Crystal & Symmetry & System & lab value & Theory & Result \\
\hline
Ge2Sb2S5 & P-3m1 & - & - & r2SCAN+rVV10 & average electron effective mass 0.23 mₑ \\
tetragonal BiFeO3 & - & at 2 GPa & BiFeO3 (R3c): ordered moment = 3.9 μB (for Fe, give or take 0.2, including the spin that spreads onto neighbouring oxygen, at 5 K, by inelastic neutron scattering, on a single crystal) & DFT (LDA) & largest local magnetic moment (spin contribution) 3.592 μ_B \\
2H-SiC & P63mc & +2.25% shear strain between [1-100] and [0001] & unstrained SiC (phase not stated): electron mass = 0.6 m_e & DFT-PBE & average electron effective mass 0.36 mₑ \\
monoclinic Fe2MnNi & P2/m, monoclinic & - & - & SCAN & theoretical bandgap 0.00 eV \\
orthorhombic MnCo2NiAl4 & Cmmm, orthorhombic & ordered, space group Cmmm, 71% unlike pairs & - & DFT-PBEsol & heat of formation -0.50 eV atom⁻¹ \\
cubic MgZnO2 & Fd-3m, cubic & - & Mg0.5Zn0.5O (alloy): band gap = 4.5 eV (film, metastable solid solution) & r2SCAN+rVV10 & theoretical bandgap 3.42 eV \\
C15 MgCu2 & - & at 15 GPa & - & DFT-r2SCAN & D(E) averaged from about 0.2 eV below to about 0.2 eV above EF 0.393 states/eV per atom \\
wurtzite MgTe & - & +2% (11-20) biaxial strain & - & SCAN & total energy per atom referenced to zero strain 4.951 meV per atom; average in-plane stress (tensile positive) 1.206 GPa \\